Simulation summary

Q: What does LDA give for Zn3Hg2CdO6 (Cm, #8) (+1.5% isotropic strain within the (100) plane)?
A: The average volume per atom is 14 A^3/atom.

Q: What does PBE+D3(BJ) give for TiSeTe (R3m) (on the lattice of MoSeTe)?
A: The electronic density of states near the Fermi level (within about 0.2 eV) is 0.817 states/eV per atom and the average band velocity magnitude at E_F is 2.722 10⁵ m/s.

Task: estimate the HSE03 result for a free-standing 2D crystal of MoSSe.
Answer: calculated band-gap energy 2.1 eV

Q: What does PBE+SOC give for a free-standing 2D crystal of MoSe2 (remark: doubtful)?
A: The electron effective mass is 0.52 mₑ.

Q: What does PBEsol give for MoW3Si8 (P2/m, #10) (+3% isotropic strain within the (010) plane)?
A: The average volume per atom is 14 A^3/atom.

Task: estimate the GW (G0W0@PBE) result for Mo2SSe2Te (P3m1, #156) (-0.75% isotropic strain within the (0001) plane) (remark: doubtful).
Answer: calculated band-gap energy 0.7 eV

Task: estimate the HSE06 result for a free-standing 2D crystal of PtS2.
Answer: calculated band-gap energy 2.7 eV

Q: What does PBEsol give for Fe6GeAs (R-3m) (on the lattice of Ru6GeAs)?
A: The ⟨d_NN⟩ is 2.598 Å and the first-shell ⟨d⟩ at the Fe site is 2.751 Å.

Task: estimate the SevenNet-l3i5 (machine-learned potential) result for Nb2ZrPb3O9 (Pmm2, #25).
Answer: lowest zone-center optical phonon frequency (negative if imaginary) -39.36 1/cm

Q: What does CHGNet 0.3.0 (machine-learned potential) give for Zn2CdMgS4 (P3m1, #156) (-1.5% isotropic strain within the (0001) plane)?
A: The average volume per atom is 22 A^3/atom.

Task: estimate the SevenNet-l3i5 (machine-learned potential) result for GeOSe (P2_13, #198) (in the unit cell of ZrOSe).
Answer: lowest zone-center optical phonon frequency (negative if imaginary) -187.7 1/cm

Task: estimate the LAK result for VMo3P4 (Pmm2) (+1% uniaxial strain along [001]).
Answer: electronic density of states near the Fermi level (within about 0.2 eV) 0.522 states/eV per atom

Task: estimate the PBE result for Sc2LiNaTe4 (P4/mmm, #123).
Answer: enthalpy of formation -1.0 eV/atom

Task: estimate the r²SCAN result for Hf2SrBaO6 (Pmm2, #25) ((100) biaxial strain, ε_∥ = +3%, ε_⊥ = 0).
Answer: elastic strain energy 30.68 meV/atom and average of the two in-plane principal stresses (tension taken as positive) 10.20 GPa

Q: What does PBEsol give for PtMn3N (R-3m, #166)?
A: The net spin moment is 0.0 μB/atom.

Q: What does revPBE give for In3Sc4YN8 (Pm, #6) ((001) biaxial strain, ε_∥ = +2%, ε_⊥ = 0)?
A: The electron effective mass is 0.35 mₑ.

Task: estimate the PET-OMAD-S (machine-learned potential) result for W2CaBaO8 (I-4, #82) (-1.5% isotropic strain within the (001) plane).
Answer: elastic strain energy 2.750 meV/atom and average of the two in-plane principal stresses (tension taken as positive) -2.050 GPa

Task: estimate the PBEsol result for WMg4SiO8 (P3m1, #156) (in the unit cell of Mg4GeSiO8).
Answer: electronic density of states near the Fermi level (within about 0.4 eV) 0.420 states/eV per atom

Q: What does PBEsol give for SnGeSi2O8 (Imm2, #44) (at p = 15 GPa)?
A: The directionally averaged hole effective mass (harmonic mean) is 1.251 mₑ.

Q: What does SCAN give for In3Au2Pd (R3m, #160) (remark: doubtful: it includes the strain energy of another functional's geometry)?
A: The enthalpy of formation is -0.3 eV/atom.

Task: estimate the HSEsol result for NiLiP2O7 (C2, #5) (+1.6% isotropic strain within the (100) plane).
Answer: largest local magnetic moment (spin contribution) 0.973 μ_B

In experiments on FeCo (Pm-3m), the ordered moment is 2.9 μB (for Fe).
Q: What does r²SCAN give for FeCo (R-3m, #166)?
A: The electronic density of states near the Fermi level (within about 0.2 eV) is 0.767 states/eV per atom, the average band velocity magnitude at E_F is 3.545 10⁵ m/s, the spin polarisation of the electronic states near the Fermi level is -67.47 % and the largest local magnetic moment (spin contribution) is 2.788 μ_B.

Task: estimate the PBE result for SnYb3O (Pm-3m, #221).
Answer: electronic density of states near the Fermi level (within about 0.2 eV) 0.738 states/eV per atom

Q: What does PBE give for Na3VO4 (I-42m) (+0.8% biaxial strain in the (001) plane) (remark: without LO-TO splitting)?
A: The highest phonon wavenumber at q = 0 (without LO–TO splitting) is 801 1/cm.

Task: estimate the PBE result for CuBiSeO (P4/nmm, #129) (at p = 8 GPa).
Answer: average volume per atom 16 A^3/atom

Q: What does HSE06 give for MoSi2 (P6222) (on the lattice of CrSi2)?
A: The calculated band-gap energy is 0.5 eV.

Measurements on SnO2 (P42/mnm) find a volume of 11.97 Å³/atom (diffraction).
Task: estimate the LDA result for fluorite-type SnO2 (Fm-3m).
Answer: average volume per atom 11 A^3/atom

Task: estimate the PBEsol result for In2PSb (R3m, #160) (at p = 4 GPa).
Answer: average volume per atom 28 A^3/atom

Q: What does PBEsol give for a free-standing 2D crystal of Pb5CdO6 (ΔL/L_0 = +1% along the in-plane direction orthogonal to a shortest lattice vector, other dimensions clamped)?
A: The elastic strain energy is 0.178 meV/atom and the in-plane uniaxial stress (+ tensile, − compressive) is 0.285 N/m.

Q: What does LDA give for a free-standing 2D crystal of Mo2SeS3 (under an in-plane biaxial strain of +0.8%) (remark: doubtful)?
A: The electron affinity is 4.1 eV.

Q: What does GFN1-xTB (tight binding) give for alpha-Si3N4 (P31c, #159) (+1.5% isotropic strain within the (11-20) plane)?
A: The elastic strain energy is 5.570 meV/atom and the average of the two in-plane principal stresses (tension taken as positive) is 5.124 GPa.

Task: estimate the PBEsol result for NaSrIn3P4 (P-43m) (remark: without LO-TO splitting).
Answer: highest phonon wavenumber at q = 0 (without LO–TO splitting) 362 1/cm